First-principles data

HSE06 predicts that NiAs-type magnesium sulphide has a computed band-gap energy of 4.46 eV.

HSE06 predicts that tetragonal Li4SeO5 (I4/m, No. 87) has a computed band-gap energy of 3.79 eV.

r2SCAN+rVV10 predicts that orthorhombic Sn3SiO5 (Pmc21, No. 26) has a computed band-gap energy of 1.05 eV.

HSE06 gives monoclinic Na2MnCr2Se6 (C2/m, No. 12) a computed band-gap energy of 0.30 eV.

r2SCAN+rVV10 gives monoclinic Cu2RuS3 (Pc, No. 7) a computed band-gap energy of 0.67 eV.

r2SCAN+rVV10 gives monoclinic YBiIn2O6 (P21/m, No. 11) a computed band-gap energy of 3.25 eV.

r2SCAN+rVV10 predicts that tetragonal CoAl2Se4 (P-421m, No. 113) has a computed band-gap energy of 1.24 eV.

r2SCAN+U predicts that monoclinic Ti3SiO8 (P21/m, No. 11) has a computed band-gap energy of 2.67 eV.

r2SCAN+U predicts that tetragonal K2CuCl4 (P42/mnm, No. 136) has a computed band-gap energy of 1.49 eV.

r2SCAN+U gives tetragonal CoPtGa2O6 (I41/acd, No. 142) a computed band-gap energy of 1.62 eV.

HSE06+D3 gives C2NF3 (Pnma) a computed band-gap energy of 9.19 eV.

r2SCAN+rVV10 predicts that monoclinic ScAs3Se6 (C2/m, No. 12) has a computed band-gap energy of 0.78 eV.

HSE06 predicts that Ag2CdGeTe2Se2 (C2) has a computed band-gap energy of 0.79 eV.

HSE06 gives BiInO3 (R3c) a computed band-gap energy of 4.26 eV.

r²SCAN predicts that triclinic Ca3HfO5 (P-1, No. 2) has a computed band-gap energy of 4.13 eV.

r2SCAN+rVV10 predicts that trigonal AlHTe (P3m1, No. 156) has a computed band-gap energy of 1.19 eV.

r²SCAN predicts that orthorhombic Mn3Ga2Si4 (Cmcm, No. 63) has a computed band-gap energy of 0.00 eV.

PBEsol predicts that cubic LiV2O4 (Fd-3m, No. 227) has a computed band-gap energy of 0.00 eV.

r²SCAN predicts that orthorhombic BaZn4O5 (Pmn21, No. 31) has a computed band-gap energy of 1.93 eV.

HSE06 predicts that tetragonal calcium iodide (CaI2) (P42/mnm, No. 136) has a computed band-gap energy of 4.42 eV. Measurements on CaI2 (P-3m1) find a band gap of 6.0 eV.

r²SCAN gives monoclinic CrGeO3(OH) (Cc, No. 9) a computed band-gap energy of 2.38 eV.

r2SCAN+rVV10 gives ZnSO3·5H2O (P1) a computed band-gap energy of 4.98 eV.

r²SCAN gives TiFeAl2 (I4/mmm) a computed band-gap energy of 0.00 eV.

r²SCAN gives Mn2Ni3Si3 (P21/m) a computed band-gap energy of 0.00 eV.

HSE06 predicts that hexagonal chromium diboride (CrB2) (P63/mmc, No. 194) has a computed band-gap energy of 0.00 eV. Experiment gives CrB2 (P6/mmm) a band gap of 0 eV (a metal, no gap).

r²SCAN predicts that Cu2Te (Fm-3m) has a computed band-gap energy of 0.28 eV. In the lab, Cu2Te (phase not stated) shows an optical gap of 1.08 eV.

HSE06 predicts that tetragonal CsAgF3 (I4/mcm, No. 140) has a computed band-gap energy of 1.98 eV.

DD-r2SCANH with spin-orbit coupling gives hexagonal BiHg3Se4Br (P63mc, No. 186) a computed band-gap energy of 1.74 eV.

HSE06 gives monoclinic Ge2ON2 (C2/m, No. 12) a computed band-gap energy of 2.39 eV.

HSE06 gives orthorhombic CuBe4Zn3P5 (Imm2, No. 44) a computed band-gap energy of 1.04 eV.

r2SCAN+rVV10 predicts that orthorhombic CuHgO2 (Imma, No. 74) has a computed band-gap energy of 1.04 eV.

HSE06 with spin-orbit coupling gives monoclinic Zr3Pt4Sb4 (Cm, No. 8) a computed band-gap energy of 1.03 eV.